DFT results

Within LDA, Ge3TiO8 (P2/m) (on the lattice of Ge3SiO8) is found to have a calculated band gap Eg of 1.6 eV.
CdIn2PbO6 (R3, #146) was studied in GGA-PBEsol, where its calculated band gap Eg equals 0.2 eV.
Within GGA-PBEsol, GaBP2 (P-4m2) (-0.5% uniaxial strain along [001]) (remark: without LO-TO splitting) is found to have a highest optical phonon frequency at Γ of 677 cm⁻¹.
MgAgAs-type TiPtGe (-3% biaxial strain in the (110) plane) was studied in mBEEF, where its calculated band gap Eg equals 0.9 eV.
MgYPtGe2 (I-4m2, #119) was studied in OFR2, where its volume equals 18 Å³ per atom.
cubic double perovskite Sr2AlTaO6 was studied in LDA, where its formation energy per atom equals -3.5 eV/atom.
Within PET-OMAD-S (machine-learned potential), InAl3N3Sb (Pm) is found to have a VRH shear modulus G of 43.12 GPa, a Hill-averaged Young's modulus of 110.1 GPa, a Poisson's ratio (Hill) of 0.276, an isotropic aggregate VP of 5.352 km s⁻¹, a shear sound speed (polycrystalline) of 2.976 km s⁻¹ and a θD from the mean sound velocity of 397.2 K.
Within r²SCAN, ScGa6AlN8 (P-42m, #111) is found to have an effective mass of electrons of 0.24 mₑ.
Within r²SCAN, Li3RhO4 (Cmmm, #65) (+1% biaxial strain in the (010) plane) is found to have a volume of 9 Å³ per atom.
Within r²SCAN, Ca4TeSF4 (C2/m, #12) is found to have a ρ of 3.339 g/cm³, an average distance from each atom to its closest neighbor of 2.413 Å, a cell parameter a of 14.86 Å, a lattice parameter b of 4.027 Å, a unit-cell edge length c of 7.450 Å and an angle between the a and c axes of the conventional cell of 117.9 °.
Within MACE-MPA-0 (machine-learned potential), CaGeC (P4/nmm, #129) is found to have a single-crystal elastic constant C44 of 28.39 GPa, a Poisson's ratio (Hill) of 0.275, an isotropic aggregate VP of 4.476 km s⁻¹, a shear sound speed (polycrystalline) of 2.492 km s⁻¹ and a θD from the mean sound velocity of 313.9 K.
Within SCAN0, Bi4S4I3Cl (Cm, #8) is found to have a calculated band gap Eg of 2.9 eV.
In2ZnSiTe4 (I-42m, #121) was studied in r²SCAN, where its formation energy per atom equals -0.3 eV/atom.
Within HSE, AlO (Imm2, #44) (on the lattice of GaO) is found to have a calculated band gap Eg of 3.4 eV.
orthorhombic SiS2 was studied in r²SCAN+D3(BJ), where its longest Si–neighbour distance in the first coordination sphere equals 2.128 Å.
LuInV2O8 (I-4m2, #119) was studied in r²SCAN, where its formation energy per atom equals -2.7 eV/atom.
Within GGA-PBEsol, WMoO4 (Cmmm, #65) (-0.75% uniaxial strain along [001]) is found to have a volume of 11 Å³ per atom.
Within HSE, trigonal BaSi2 (-2.4% uniaxial strain along [0001]) is found to have a volume of 25 Å³ per atom. Experimentally, unstrained BaSi2 (P-3m1) has a volume of 25.20 Å³/atom (diffraction).
Within HSE, Sr2Rh (Fm-3m) (remark: without LO-TO splitting) is found to have a highest optical phonon frequency at Γ of 124 cm⁻¹.
TaN (P-62m, #189) was studied in GGA-PBEsol, where its volume equals 11 Å³ per atom. Measurements on it find a volume of 11.34 Å³/atom (diffraction).
KNaCdSe2 (I-4m2, #119) was studied in SCAN+rVV10, where its volume equals 27 Å³ per atom.
Within GGA-PBEsol, BaAg2Si2 (I4/mmm, #139) (-1% biaxial strain in the (110) plane) is found to have a volume of 21 Å³ per atom.
Within BLYP, Mg2B (R-3m, #166) is found to have a formation energy per atom of -0.1 eV/atom.
Within r²SCAN, CdSn2Se2Te (P3m1, #156) (remark: without LO-TO splitting) is found to have a highest optical phonon frequency at Γ of 149 cm⁻¹.
Within HSE, Cu3N (Pm-3m) (+3% uniaxial strain along [111]) is found to have a calculated lowest direct bandgap of 1.491 eV, a strain energy of 2.478 meV/atom and a tension-positive uniaxial stress of 1.946 GPa. In experiments on Cu3N (cubic anti-ReO3, Pm-3m), the smallest direct gap is 1.68 eV (film, 300 K, FTIR transmission and reflection).
Na3InP2O8 (C2/m, #12) was studied in RPA@r²SCAN, where its formation energy per atom equals -2.4 eV/atom.
Within PET-OMAD-S (machine-learned potential), Ga4AlP5 (I-4m2, #119) is found to have a VRH shear modulus G of 44.12 GPa, a Hill-averaged Young's modulus of 111.6 GPa, a single-crystal elastic constant C11 of 146.7 GPa, a single-crystal elastic constant C12 of 31.08 GPa, a single-crystal elastic constant C13 of 59.38 GPa and a single-crystal elastic constant C33 of 119.1 GPa.
Within SOGGA, LaRuSi3 (Fmm2, #42) is found to have a D(E) averaged from about 0.4 eV below to about 0.4 eV above EF of 0.378 states/eV per atom.
Within r²SCAN0, Ca3Ga2Sb4 (C2/c, #15) is found to have a volume of 30 Å³ per atom.
B8 AlAs (+2.4% biaxial strain in the (0001) plane) was studied in optB88-vdW, where its volume equals 20 Å³ per atom. In experiments on unstrained AlAs (F-43m), the volume is 22.67 Å³/atom (diffraction).
HfNi2Ga (Fm-3m) was studied in WC, where its D(E) averaged from about 0.2 eV below to about 0.2 eV above EF equals 0.703 states/eV per atom and its Fermi velocity averaged over the Fermi surface equals 3.619 10⁵ m/s.
RbCuZnSe2 (Cmme) was studied in LDA, where its effective mass of electrons equals 0.23 mₑ.